compound, space group, case, measured, functional, remark, result
MgRh4In3, I4/mmm, "neutral V_Rh defect, 32-atom cell, from the pure elements", -, GGA-PBEsol, -, ΔE_f 1.04 eV
SrMg4La, F-43m, "neutral O_i defect, 24-atom cell, from the pure elements", -, r²SCAN, -, ΔE_f -4.89 eV
MgZnGa6, P4/mmm, "Sn substituting for Ga (next to 8 Ga, 2 Mg and 2 Zn), 1 in 24", -, SG4, -, DOS near E_F (about ±0.4 eV) 0.350 states/eV per atom
(010)-oriented In2Ga3As3Sb2 surface, Cm, 4.2 Å film, -, vdW-DF2, -, ionization potential (IP) 5.21 eV
In3Ga2Al3As8, Cm, "neutral Al-on-In antisite (site 2 of 3), 48-atom cell, from the pure elements", -, r²SCAN, -, ΔE_f -0.64 eV
Rb2VAs2, Ibam, -, -, LDA, -, maximum local spin moment 1.522 Bohr magnetons
IGZO, R3m, "Pt_In defect, 1 in 4", "undoped InGaZnO4 (R-3m): band gap = 3.27 eV (powder, optical gap)", M06-SX, "doubtful: the moment doesn't fit the electron count, so bands are partly filled on this k-mesh", calculated largest energy gap near the Fermi level 3.062 eV; calculated energy gap between occupied and unoccupied states 0.000 eV; net spin magnetization integrated over the cell 0.750 Bohr magnetons; maximum local spin moment 0.549 Bohr magnetons
Sc2NiAl4Si2, I4/mmm, -, -, HSE, doubtful: it includes the strain energy of another functional's geometry, formation energy -0.62 eV per atom
Sc2RuNi, Fm-3m, "(110) surface, 8.9 Å film", -, r²SCAN, -, work function Φ 3.96 eV
CsVS2O8, P-3, -, -, r²SCAN, -, maximum local spin moment 1.856 Bohr magnetons
Al5As3Sb2, R3m, "(11-20) surface, 4.1 Å film", -, HISS+SOC, -, ionization potential (IP) 6.12 eV
SrLaIr, P21/m, "Pt substituting for Ir, 1 in 8", -, r2SCAN+SOC, doubtful: it includes the strain energy of another functional's geometry, ΔE_sub -1.10 eV
ZrRh3B, Pm-3m, "Pd substituting for Rh, 1 in 24", -, r²SCAN, -, ΔE_sub 0.97 eV
BeAg2SiSe4, I-4, "S_Se defect, 1 in 16", -, SCAN+rVV10, -, calculated largest energy gap near the Fermi level 1.808 eV; calculated energy gap between occupied and unoccupied states 1.808 eV
CsZn4P3, P4/mmm, "Sr substituting for Cs, 1 in 4", -, GGA-PBEsol, doubtful, ΔE_sub -0.31 eV
PtPd9Sn2, P4/mmm, "Bi_Sn defect, 1 in 4", -, r2SCAN+SOC, -, DOS near E_F (about ±0.4 eV) 0.825 states/eV per atom
(100)-oriented Cd2Zn3S4Se surface, I-4m2, 5.9 Å film, -, MACE-MPA-0 (machine-learned potential), -, surface energy per unit area 0.39 J/m2
(100)-oriented Co2Pt surface, Pnma, 7.7 Å film, -, HSE, doubtful: it includes the strain energy of another functional's geometry, surface energy per unit area 2.00 J/m2
TiWO4, C2/m, -, -, GGA-PBEsol, -, volume per atom 12.1 Å³ per atom
γ-titanium aluminide, P4/mmm, "Cr_Al defect, 1 in 16", -, HSE, -, DOS near E_F (about ±0.4 eV) 0.612 states/eV per atom
Na2H4NiSe2O10, P-1, "Nb_Se defect, 1 in 4", -, HSE, doubtful: two programs disagree under PBEsol, ΔE_sub -4.60 eV
(101)-oriented Sc2Cu2Sn surface, P4/mbm, 4.7 Å film, -, GGA-PBEsol, -, surface energy per unit area 1.57 J/m2
Ag5Sn, C2/m, -, -, PET-OMAD-S (machine-learned potential), without LO-TO splitting, maximum zone-center phonon frequency (no LO-TO splitting) 165 cm^-1
Cs2TlAs, Amm2, -, -, HSE, -, volume per atom 44.9 Å³ per atom
(100)-oriented SrCu3Ge2 surface, C2/m, 7.1 Å film, -, MACE-MPA-0 (machine-learned potential), -, surface energy per unit area 0.87 J/m2
(101)-oriented Ta4Nb5Rh surface, P4/mmm, 9.6 Å film, -, r2SCAN+rVV10, doubtful: it includes the strain energy of another functional's geometry, surface energy per unit area 3.00 J/m2
Al5PSb4, Imm2, "neutral V_Al defect (next to 2 P and 2 Sb), 70-atom cell", -, vdW-DF-cx, -, calculated largest energy gap near the Fermi level 0.707 eV; calculated energy gap between occupied and unoccupied states 0.000 eV
CaYPd5Si2, P4/mmm, "neutral V_Pd defect (12-fold site), 36-atom cell, from the pure elements", -, GGA-PBEsol, -, ΔE_f 1.84 eV
BaMgCu, P-62m, -, -, mBEEF, doubtful: it includes the strain energy of another functional's geometry, formation energy -0.04 eV per atom
Ti3NbAl12, Im-3m, -, -, MACE-MPA-0 (machine-learned potential), -, formation energy -0.36 eV per atom
Rb2MgFeH6, P-3m1, -, -, AM05, -, volume per atom 15.2 Å³ per atom
Ti2Ir, I4/mmm, "neutral Ir_Ti defect, 27-atom cell", -, r²SCAN, -, DOS near E_F (about ±0.4 eV) 0.556 states/eV per atom